DFT results

Pb2P2O7 (space group C2/m) by LDA (remark: doubtful: it includes the strain energy of another functional's geometry) => ΔEf -2.15 eV per atom
Ta3Cr7FeAl (space group P3m1) by PBEsol => N(E) within ~0.4 eV of EF 0.905 states/eV per atom
MgSc4Ir2 (space group R-3m) by MACE-MPA-0 (machine-learned potential) => ΔEf -0.65 eV per atom
pyrite-type SiN2, ε_[001] = +2.4%, uniaxial by r2SCAN+rVV10 => calculated Eg^dir 6.269 eV
C2H6Mg (space group P21/c) by AFQMC => cohesive energy of the solid 3.509 eV per atom
In2CoNiSn2 (space group R3m), +1.6% biaxial strain parallel to (11-20) by PET-MAD-S 1.6 (machine-learned potential) => cell volume per atom 19.7 Å³ per atom
La2RhPdB2N2 (space group P-4m2) by r2SCAN => cell length a 3.869 angstrom, length of lattice vector c 7.598 angstrom, D_calc 7.837 g/cc, average nearest-neighbor distance 1.908 angstrom
Nb5Fe (space group C2/m) by PBEsol => D_calc 8.887 g/cc, average nearest-neighbor distance 2.715 angstrom, cell length a 10.08 angstrom, b 3.213 angstrom, length of lattice vector c 6.323 angstrom, conventional unit-cell parameter β 108.2 deg
BaSnAs (space group P21/m) by PBEsol (remark: doubtful: it relaxed to a cell whose proportions differ from the given one's by over 8%) => cell volume per atom 31.5 Å³ per atom
BiOI, isolated sheet by PBEsol => ΔEf -1.12 eV per atom
L12 FePd3, at p = 2.5 GPa by WC => N(E) within ~0.2 eV of EF 0.721 states/eV per atom, spin polarization ratio near the Fermi energy -43.33 %, highest spin magnetic moment among all atomic sites 3.368 μ_B; vs expt.: FePd3 (Pm-3m) at ambient pressure: ordered moment 2.86 μB (for Fe, ordered alloy, neutron diffraction)
C14H16Cl2N2O6 (space group P-1) by HSE06+D3(BJ) => calculated bandgap energy 2.47 eV
rhombohedral LaCuO3 by PBEsol => cell volume per atom 11.3 Å³ per atom; vs expt.: volume 11.54 Å³/atom (diffraction)
TiFePb (space group P63/mmc) by PBEsol+SOC (remark: not the ground state; doubtful) => total magnetic moment per atom 0.34 μB/atom
Ag2CuAu2 (space group I4mm) by vdW-DF3-opt1 => ΔEf -0.01 eV per atom
BaCuZn3 (space group Pm-3m), on the lattice of BaPtZn3 by rev-vdW-DF2 => N(E) within ~0.2 eV of EF 0.631 states/eV per atom
V2MoO6 (space group P-31m) by PBEsol+U => N(E) within ~0.2 eV of EF 0.258 states/eV per atom, spin polarization ratio near the Fermi energy 100 %, highest spin magnetic moment among all atomic sites 1.280 μ_B
MnCr6Ga6 (space group Immm) by PBEsol+DMFT => largest long-lived d-shell local moment in the paramagnetic state 3.549 μ_B, largest instantaneous d-shell magnetic moment 3.703 μ_B
Cu2ZnSnS4 (space group I-42m), +1.5% uniaxial strain along [110] by PBEsol => cell volume per atom 19.5 Å³ per atom; vs expt.: unstrained Cu2ZnSnS4 (I-4): volume 20.02 Å³/atom (293 K, diffraction)
Mg3HgZn3O7 (space group R3m) by SevenNet-0 (machine-learned potential) (remark: without LO-TO splitting) => top zone-centre optical mode 588 cm⁻¹
Zn4SeSTe2 (space group Aem2) by HSE06 => calculated bandgap energy 2.16 eV
Fe2Pd2Ni3 (space group C2/m), +1.6% biaxial strain in (001), no Poisson relaxation by PBEsol => total magnetic moment per atom 1.19 μB/atom
AgCu2AsSe4 (space group P-42m) by PBEsol => calculated bandgap energy 0.00 eV
CoNiSi4 (space group Pmmn), +3% biaxial strain in (100), no Poisson relaxation by MACE-MPA-0 (machine-learned potential) => E(ε) − E(0) 27.20 meV atom⁻¹, average in-plane stress (σxx + σyy)/2 (tensile > 0) 9.937 GPa